First-principles data

compound & symmetry & case & experiment & functional & remark & result \\
\hline
TiSnS$_2$Se$_2$ & Cm, no. 8 & uniaxial strain ∥ [010]: -2.4%, transverse dimensions constant & - & HISS & - & calculated band-gap energy 0.0 eV \\
KSbI$_4$ & C2/m, no. 12 & biaxially strained by -0.75% in the (100) plane & - & DD-RSH-CAM & - & calculated band-gap energy 2.6 eV \\
V$_3$Ir$_3$Ge$_2$Si & P$\bar{6}$2m, no. 189 & lattice parameters set to Nb$_3$Ir$_3$Ge$_2$Si values & - & r2SCAN & - & mean nearest-neighbour distance 2.535 Å; average distance from the V site to its 11 nearest neighbors 2.854 Å \\
Ge$_3$H$_{12}$AlN & R3m, no. 160 & - & - & HSE06 & - & calculated band-gap energy 5.4 eV \\
KAuF4 & P4/mmm & - & - & r2SCAN & - & density of states within about 0.2 eV of the Fermi energy 0.155 states/eV per atom \\
Fe$_4$ZnGa & C2/m, no. 12 & parallel spin alignment & - & LDA & - & density of states within about 0.4 eV of the Fermi energy 0.661 states/eV per atom; near-E$_F$ spin polarization 0.84 %; largest local magnetic moment (spin contribution) 2.055 μB \\
CaYPd$_2$Sn$_2$ & P$\bar{3}$m1, no. 164 & - & - & r2SCAN+D3(BJ) & - & E$_f$ -0.9 eV/atom \\
CeIr$_3$ & R$\bar{3}$m, no. 166 & uniaxial [11$\bar{2}$0] strain of -1.6% & - & PBEsol & doubtful: the cells may differ in a second way, such as a distortion that only some of them made, so their differences needn't come from the stated change & density of states within about 0.4 eV of the Fermi energy 1.517 states/eV per atom; strain energy E$_s$ 1.651 meV atom⁻¹; axial stress under uniaxial loading (tensile positive) -3.063 GPa \\
Si2AsP & Amm2 & - & - & PBEsol & - & density of states within about 0.4 eV of the Fermi energy 0.212 states/eV per atom \\
rutile VO2 & P42/mnm & - & - & HSE06 & - & largest local magnetic moment (spin contribution) 1.020 μB \\
ScAlSi$_2$ & P$\bar{3}$m1, no. 164 & lattice parameters set to YAlSi$_2$ values & - & HSE06 & doubtful: the k-mesh, or the interpolation on it, may be too coarse & density of states within about 0.2 eV of the Fermi energy 0.202 states/eV per atom \\
BaCaMn$_4$As$_4$ & Pm, no. 6 & biaxially strained by -1% in the (001) plane & - & PET-OMat-S (machine-learned potential) & - & volume 20 Å³/atom \\
SrBi$_3$Fe$_3$TiO$_{12}$ & R3, no. 146 & - & - & PBEsol+DMFT & - & maximum long-time d-shell magnetic moment in the paramagnetic phase 4.690 μB; largest equal-time local magnetic moment of any d shell 4.720 μB \\
VSnTeS2Se & Cm & - & - & r2SCAN+rVV10 & - & E$_f$ -0.6 eV/atom \\
HfNi$_3$Si$_4$ & Pm, no. 6 & - & - & PBEsol & - & density of states within about 0.2 eV of the Fermi energy 0.392 states/eV per atom \\
Sr2TaNO3 & Immm & - & - & WC & - & calculated band-gap energy 0.6 eV \\
cubic CsPbCl3 & Pm-3m & +3% uniaxial strain along [110] & unstrained CsPbCl3 (Pm-3m): volume 35.22 Å³/atom (diffraction) & r2SCAN & - & volume 37 Å³/atom \\
SnSc$_2$Se$_2$Te$_2$ & P1, no. 1 & - & - & SevenNet-0+D3(BJ) (machine-learned potential) & - & isotropic aggregate V$_S$ 1.733 km/s; Debye characteristic temperature from elastic data 192.1 K \\
CuNi$_2$AuIn$_2$ & Cmmm, no. 65 & - & - & OFR2 & - & density of states within about 0.2 eV of the Fermi energy 0.503 states/eV per atom \\
AuPd$_{2}$Te$_{6}$ & #162 & +2.4% biaxial strain parallel to (0001) & - & r2SCAN+rVV10 & - & density of states within about 0.2 eV of the Fermi energy 0.507 states/eV per atom; strain energy E$_s$ 10.03 meV atom⁻¹; average in-plane normal stress (+ tensile, − compressive) 2.683 GPa \\
Ca$_2$LaNbO$_6$ & C2/m, no. 12 & - & - & HSE06 & - & volumetric mass density 4.762 g/cm³; mean nearest-neighbour distance 2.097 Å; cell length a 9.944 Å; length of lattice vector b 5.895 Å; c-axis lattice parameter 5.786 Å; lattice parameter β (conventional cell) 123.0 deg \\
Co3Sb & Pm-3m & - & - & revTPSS & - & E$_f$ 0.0 eV/atom \\
monoclinic NaHO & P21/m & - & - & HSE06 & - & bulk elastic modulus 20 GPa \\
Pb$_8$S$_5$SeTe$_2$ & P2/m, no. 10 & uniaxial [001] strain of +3% & - & SOGGA11 & - & volume 28 Å³/atom \\
Cs2PbCl4 & C2/m & - & - & r2SCAN & without LO-TO splitting & highest optical phonon frequency at Γ 198 cm^-1 \\
B$_4$SbAs$_3$ & P$\bar{4}$3m, no. 215 & - & - & LDA & - & volume 14 Å³/atom \\
LiAgAuTaTe$_4$ & P222, no. 16 & - & - & GAM & - & calculated band-gap energy 0.8 eV \\
Ti3VS3Se5 & P3m1 & +3% uniaxial strain along [1-100] & - & r2SCAN+D3(BJ) & - & density of states within about 0.4 eV of the Fermi energy 0.369 states/eV per atom; near-E$_F$ spin polarization 12.43 %; largest local magnetic moment (spin contribution) 1.212 μB \\
TiCrFe$_2$Ir$_2$Al$_2$ & P$\bar{4}$m2, no. 115 & - & - & WC & not the ground state & E$_f$ -0.5 eV/atom \\
Bi$_5$SiS$_5$ & C2/m, no. 12 & - & - & PET-OMat-S (machine-learned potential) & - & E$_f$ -0.1 eV/atom \\
CuSnBi & I4mm, no. 107 & - & - & LDA & - & calculated band-gap energy 0.0 eV \\
ilmenite-type CdSnO$_3$ & - & uniaxial strain ∥ [1$\bar{1}$00]: +2.4%, transverse dimensions constant & unstrained CdSnO3 (ilmenite, R-3): band gap 3.07 eV & PBEsol & - & calculated E$_g$ (direct) 1.031 eV \\